DFT results

When WSi2 (I4/mmm) is measured, the highest zone-centre phonon is 450 cm⁻¹ (film, Raman scattering). At the GGA-PBE level, beta-tungsten disilicide (+2.4% biaxial strain in the (0001) plane, other dimensions held) (remark: without LO-TO splitting) shows a highest-frequency Γ mode without LO–TO splitting of 391 cm⁻¹.

According to GGA-PBE, KW3O9 (P6mm) (+1.6% uniaxial strain along [0001]) has a calculated electronic band gap of 0.00 eV.